[r²SCAN] D022 VAl3 in I4/mmm, Si substituting for Al (site 1 of 2), 1 in 27: lattice constant a = 3.734 Å, lattice constant c = 8.237 Å, mean distance from the doped site to its 12 nearest neighbours = 2.714 Å, change in volume per atom = -0.567 %
[PET-OMat-S (machine-learned potential)] trigonal S3 Se1 Sn1 Ti1 in P3m1, #156, neutral selenium vacancy, 24-atom cell, from the pure elements (remark: doubtful: it includes the strain energy of another functional's geometry): formation energy = 1.80 eV
[RPBE] orthorhombic B1 C5 Li1 in Amm2, #38, (010)-oriented surface, 7.6 Å film: electron affinity = 4.53 eV
[SevenNet-0 (machine-learned potential)] TaVN2 in P-6m2: formation energy = -0.91 eV per atom
[PBEsol] rhombohedral O4 Sc2 Zn1 in R3m, #160, scandium-site hafnium (6-fold site), 1 in 8: calculated widest gap near the Fermi level = 2.819 eV, calculated gap between filled and empty levels = 0.000 eV
[MACE-MPA-0 (machine-learned potential)] rock-salt lanthanum monoantimonide, (110)-oriented surface, 9.1 Å film: surface energy = 0.90 J/m²
[AM05] cubic Co4 Nb1 Ti1 in F-43m, #216, cobalt-site ruthenium, 1 in 16: density of states within about 0.4 eV of the Fermi level = 1.529 states/eV per atom, spin polarisation near the Fermi level = -9.08 %, largest spin moment on one atom = 0.440 μB
[PBEsol] Ti3NbCN3 in R3m, Mo substituting for Ti (site 1 of 3), 1 in 12: density of states within about 0.4 eV of the Fermi level = 0.357 states/eV per atom
[r²SCAN] orthorhombic ordered GaP0.5As0.5 in Pmn2_1, #31: calculated band gap = 1.28 eV [experiment: GaP0.5As0.5 (alloy, F-43m): band gap 2.05 eV]
[PBE] trigonal C4 Nb1 Si3 in P3m1, #156, carbon-site phosphorus (site 2 of 4), 1 in 16: substitution energy = 0.05 eV
[PBE] Sc6InGaAl4N12 in P-1 (remark: doubtful: it includes the strain energy of another functional's geometry): energy of mixing from Sc3InAl2N6 and Sc3GaAl2N6 in the C2/m structure = 3.549 meV/atom
[PBE] delafossite copper indium oxide: volume = 14.3 Å³ per atom [experiment: volume 13.60 Å³/atom (diffraction)]
[PBE] PdNiSi2 in P21/m (remark: doubtful: it includes the strain energy of another functional's geometry): formation energy = -0.46 eV per atom
[HSE06@PBE] rock-salt zinc(II) oxide, (001)-oriented surface, 8.7 Å film: calculated smallest direct gap = 3.415 eV [experiment: bulk ZnO (P63mc): band gap 3.3 eV (298 K)]
[PET-OMat-S (machine-learned potential)] monoclinic ordered Ge0.25Si0.75 in P2/m, #10, neutral silicon interstitial, 32-atom cell, Ge-rich: formation energy = 3.68 eV
[HSE06@PBE] rhombohedral Ge1 S1 Se1 Sn1 in R3m, #160, (11-20)-oriented surface, 8.0 Å film: calculated smallest direct gap = 1.628 eV
[PBEsol] orthorhombic Cd2SnO4 (cadmium orthostannate) in Pbam, #55, (010)-oriented surface, 14.9 Å film: mean distance to the nearest neighbour = 2.115 Å, distance between the film's outermost nuclei = 13.63 Å, shortest distance between two atoms = 2.050 Å
[PET-OMat-S (machine-learned potential)] rhombohedral As2 Ni1 Sn1 in R3m, #160: elastic constant C44 = 11.54 GPa, Poisson's ratio (Hill average) = 0.395, longitudinal speed of sound in a polycrystal = 3.838 km/s, transverse speed of sound in a polycrystal = 1.599 km/s, elastic Debye temperature = 188.3 K
[PBE] tetragonal Cu2 Ge2 La1 in I4/mmm, #139, (100)-oriented surface, 4.2 Å film (remark: doubtful): density of states within about 0.2 eV of the Fermi level = 0.339 states/eV per atom
[vdW-DF] trigonal Se1 Te1 Zr1 in P3m1, #156, neutral tellurium vacancy, 27-atom cell: density of states within about 0.4 eV of the Fermi level = 0.364 states/eV per atom
[HSE06@PBE] Ag2O (argentous oxide), (111)-oriented film, about 8 Å thick, with S for the outermost O: calculated band gap = 2.12 eV
[PBEsol] 4H-elemental silver in P6_3/mmc, #194, (0001)-oriented surface, 16.9 Å film: work function = 4.55 eV [experiment: Ag (Fm-3m): work function 4.26 eV (flagged relatively uncertain, photoemission)]
[PET-OMat-S+D3(BJ) (machine-learned potential)] Bi2InSbTe4Se2 in Cm: volume = 30.4 Å³ per atom
[optB88-vdW] orthorhombic Mo1 Se3 Te1 W1 in Imm2, #44, neutral molybdenum vacancy, 24-atom cell, from the pure elements (remark: doubtful: it includes the strain energy of another functional's geometry): formation energy = 4.37 eV
[PBE] NiSbS in P213, (001) surface, 11.7 Å film: work function = 4.55 eV
[HSE06@PBE] α-quartz-type beryllium difluoride, (0001)-oriented surface, 5.2 Å film: calculated smallest direct gap = 9.581 eV
[PET-OMat-S (machine-learned potential)] trigonal S4 Ta1 W1 in P-3m1, #164, sulfur-site bromine (site 4 of 4), 1 in 24 (remark: doubtful: it includes the strain energy of another functional's geometry): substitution energy = -0.05 eV
[rVV10] rhombohedral Sb2 Sn1 Te4 in R-3m, #166, 2D sheet, 2 layers: ionization potential = 4.91 eV
[LDA] monoclinic Mo2 S2 Se1 Te1 in Cm, #8: hole mass (harmonic mean over directions) = 0.854 m_e
[PBE] FeB-type TiSi in Pnma, (001) surface, 7.4 Å film: density of states within about 0.2 eV of the Fermi level = 1.030 states/eV per atom
[MACE-MPA-0 (machine-learned potential)] orthorhombic Fe1 Ni1 Pd1 Pt1 in Pmmm, #47: shear modulus (Hill average) = 83.27 GPa, Young's modulus (Hill average) = 218.4 GPa, Poisson's ratio (Hill average) = 0.312
[PBEsol] fcc La in Fm-3m, (001) surface, 10.3 Å film: work function = 2.81 eV [experiment: La (P63/mmc): work function 3.5 eV (photoelectric measurement)]